Calculated properties

compound; space group; case; functional; remark; result; lab value
Cs2SrTe2O8; #166; keeping the Cs2SrSe2O8 lattice; DD-RSH-CAM; -; theoretical lowest direct band-gap energy E_dir 7.018 eV; -
CaMn2P2; #139; biaxially strained by -1% in the (001) plane; MACE-MPA-0 (machine-learned potential); -; average volume per atom 14.7 Å³/atom; -
AgPtCuAl5; #99; -0.75% strain applied along the [001] axis; SevenNet-l3i5 (machine-learned potential); -; average volume per atom 15.3 Å³/atom; -
Mg3YTe4; #65; biaxially strained by +2% in the (001) plane; GGA-PBEsol; -; average volume per atom 27.5 Å³/atom; -
In4NPAs2; #156; at a pressure of 2 GPa; LAK; -; theoretical Eg 0.00 eV; -
Sc8Pt4Cu2ZnCd; P2/m; -2.4% biaxial strain in the (001) plane, other dimensions held; HISS; -; theoretical Eg 0.00 eV; -
Ru2Te3; R-3; -; GGA-PBEsol; -; DOS near EF (about ±0.2 eV) 0.777 states/eV per atom; -
Cr5Ge3C; #193; -3.6% strain applied along the [0001] axis; GGA-PBEsol; -; average Poisson strain 0.859 %; -
AgCuS (silver copper sulfide); #63; biaxially strained by -2% in the (001) plane; PBEsol+D3; "doubtful: it relaxed to a cell whose proportions differ from the given one's by over 8%; without LO-TO splitting"; highest optical phonon frequency at Γ 377 cm⁻¹; -
K2Ti2O5 (potassium dititanate); #12; -; r²SCAN; -; average volume per atom 15.6 Å³/atom; -
Ba5Pt2Sn; #140; -; SevenNet-l3i5 (machine-learned potential); without LO-TO splitting; highest optical phonon frequency at Γ 99 cm⁻¹; -
CsCl-type ThBi; -; -; r²SCAN-L; -; DOS near EF (about ±0.4 eV) 0.946 states/eV per atom; -
TiNbF6; #225; -; MS0; doubtful; average volume per atom 16.4 Å³/atom; -
HfFe4Pt; #216; all spins aligned parallel; WC; -; "DOS near EF (about ±0.2 eV) 0.838 states/eV per atom; spin polarization around the Fermi energy -27.92 %; maximum atom-resolved spin moment 2.041 μ_B"; -
Mn2Ga5; #127; at a pressure of 6 GPa; GGA-PBEsol; -; "a-axis length 8.562 Å; lattice constant c 2.619 Å; mass density 7.930 g/cm^3; average nearest-neighbor distance 2.555 Å; minimum distance from Ga to its nearest neighbors 2.524 Å; longest Ga bond length in the first coordination shell 2.804 Å"; Mn2Ga5 (P4/mbm) at ambient pressure: a = 8.859, c = 2.709 Å (293 K, diffraction)
Li3BiO4; #139; -; GGA-PBEsol; -; heat of formation -1.60 eV atom⁻¹; -
Ti4FeZn; P4/mmm; -; GGA-PBEsol; -; DOS near EF (about ±0.2 eV) 0.683 states/eV per atom; -
V2Cr4C3N3; #156; -; PET-OMat-S (machine-learned potential); -; lowest zone-centre optic mode frequency (negative when imaginary) 119.6 cm⁻¹; -
C9Fe3O9Te2; #2; at a pressure of 0.5 GPa; LDA; -; effective mass of electrons 4.20 m_0; -
ordered Zn0.25Hg0.75S; #160; -; HSE06; -; average volume per atom 24.5 Å³/atom; -
AgTe2O5; #15; biaxially strained by -0.8% in the (001) plane; rev-vdW-DF2; -; average volume per atom 14.9 Å³/atom; -
Na2CdBr4; #65; -2.25% strain applied along the [001] axis; Hartree-Fock; -; theoretical lowest direct band-gap energy E_dir 11.12 eV; -
Hf4CuAu3Ge8; #121; -; PET-OMat-S (machine-learned potential); -; bulk modulus B0 110 GPa; -
HfFe4Al8; #139; at a pressure of 5 GPa; GGA-PBEsol; -; "a-axis length 8.403 Å; lattice constant c 4.871 Å; mass density 5.965 g/cm^3; average nearest-neighbor distance 2.501 Å; minimum distance from Al to its nearest neighbors 2.445 Å; longest Al bond length in the first coordination shell 3.103 Å"; -
Ag2CdSiSe2Te2; #8; -; HSE06; -; theoretical Eg 1.18 eV; -
CuZr2Sb3; #115; biaxially strained by -1% in the (001) plane; GGA-PBEsol; -; out-of-plane strain ε⊥ for the (001) orientation 0.897 %; -
Mo3VSe3Te5; #156; -; r²SCAN+rVV10; -; average volume per atom 23.8 Å³/atom; -
In4AlP3SbAs; Cm; P1 order with 67% unlike pairs; vdW-DF2; doubtful: it includes the strain energy of another functional's geometry; energy per atom referenced to the Cm atomic arrangement 3.384 meV atom⁻¹; -
Ti2FePt9; #123; -; GGA-PBEsol; not the ground state; average volume per atom 14.7 Å³/atom; -
Mo2Ru3Ni3; P-6m2; -; LDA; -; DOS near EF (about ±0.2 eV) 0.809 states/eV per atom; -
Y8P4TeSe3; Imm2; at 0.5 GPa; r²SCAN; -; theoretical Eg 0.00 eV; -
Hf3TaSe8; #166; -; BEEF-vdW; doubtful: it includes the strain energy of another functional's geometry; heat of formation -1.14 eV atom⁻¹; -